DFT results

compound, symmetry, experimental value, functional, computed Eg^dir (with SOC) [eV]
Ac2HgOsO8, C2/m, -, r²SCAN, 1.22
PdGa2I4Br2Cl2, C2/m, -, r²SCAN+rVV10, 1.53
Cs4Zn2PbSn, Amm2, -, r²SCAN, 0.87
cubic Cs3Sb, Fm-3m, "Cs3Sb (alloy, Fd-3m): band gap = 1.6 eV (300 K)", r²SCAN+rVV10, 1.38
Tl2Cd(CO3)2, R-3m, -, r²SCAN+rVV10, 3.50
Cs3Tl3PbCl8, R-3m, -, r²SCAN+rVV10, 3.53
LiTa3Rh4Sb4, I-42m, -, r²SCAN, 1.27
MgH4S2I2, Cmm2, -, r²SCAN+rVV10, 4.14